{"compound": "orthorhombic W2Si", "space_group": "Fddd", "method": "r2SCAN meta-GGA", "N(E_F) [per eV per atom]": 0.39}
{"compound": "monoclinic Na3Ba2NpO6", "space_group": "C2/m", "method": "r2SCAN meta-GGA", "effective electron mass at 4° to the a* axis [m_e]": 6.3, "electron effective mass in a direction tilted 4 degrees from the c axis [m_e]": 17, "conduction-band effective mass along b [m_e]": 21}
{"compound": "hexagonal Hg3AsS4Br", "space_group": "P63mc", "method": "r2SCAN + spin-orbit coupling", "bandgap (r2SCAN, SOC included) [eV]": 1.78, "expt.": "optical gap 2.43 eV (taken as an indirect gap, at room temperature, from a Tauc plot of absorption, on a single crystal)"}
{"compound": "tetragonal Ti5PdZn2", "space_group": "I4/mmm", "method": "r2SCAN meta-GGA", "ΔE_f [eV/atom]": -0.2}
{"compound": "RbBa2PuI8", "space_group": "P2/m", "method": "r2SCAN+U", "shortest Pu–I distance [angstrom]": 3.10, "shortest Ba–I distance [angstrom]": 3.38, "shortest Rb–I distance [angstrom]": 3.53}
{"compound": "monoclinic Ti3Ni7P4", "space_group": "C2/m", "method": "r2SCAN meta-GGA", "R at λ = 450 nm [%]": 51, "R at λ = 550 nm [%]": 53, "R at λ = 633 nm [%]": 55, "R at λ = 650 nm [%]": 55}
{"compound": "orthorhombic TlZnMoF6", "space_group": "Imma", "method": "r2SCAN+U shifted to the HSE06 gap", "direct absorption onset at α = 1 μm⁻¹ [eV]": 3.36, "theoretical absorption onset relative to the band gap [eV]": 0.14, "direct absorption onset at α = 10 μm⁻¹ [eV]": 5.15, "α_dir(589 nm) [per μm]": 0.00, "ideal solar conversion efficiency of a 0.5 micron thick PV cell without phonon-assisted absorption [%]": 1.3}
{"compound": "tetragonal ZrMnIr2", "space_group": "P4/mmm", "method": "r2SCAN meta-GGA", "absorption cross section per unit volume of a small sphere in water from 400 to 700 nm [μm²/μm³]": 8.1, "absorption cross section per unit volume of a small sphere in water from 700 to 1350 nm [μm²/μm³]": 4.1}
{"compound": "tetragonal Ag9Zn2Al", "space_group": "P4/mmm", "method": "r2SCAN meta-GGA", "mean Bader atomic volume of silver [Å^3]": 17.6, "mean Bader atomic volume of zinc [Å^3]": 13.8, "mean Bader atomic volume of aluminum [Å^3]": 11.9}
{"compound": "tetragonal SrInN", "space_group": "P4/nmm", "method": "r2SCAN meta-GGA", "shear elastic modulus [GPa]": 41.6, "Young's modulus [GPa]": 103, "Poisson coefficient": 0.23, "mass density [g cm⁻³]": 5.75, "bulk modulus of elasticity [GPa]": 63.4, "universal anisotropy": 0.19}
{"compound": "tetragonal K4Tc2OCl10", "space_group": "I4/mmm", "method": "r2SCAN+rVV10", "E_hull [meV atom⁻¹]": 4, "cohesive energy E_c [eV/atom]": 3.72, "mass density [g cm⁻³]": 2.83}
{"compound": "CoAu8", "space_group": "I4/mmm", "method": "r2SCAN meta-GGA", "ΔE_f [eV/atom]": 0.1}